TiPdGe (No. 189), -3% uniaxial strain along [11-20] | GGA-PBEsol | volume 15.1 Å³/atom; vs measured: unstrained TiPdGe (P-62m): volume 15.52 Å³/atom (293 K, diffraction)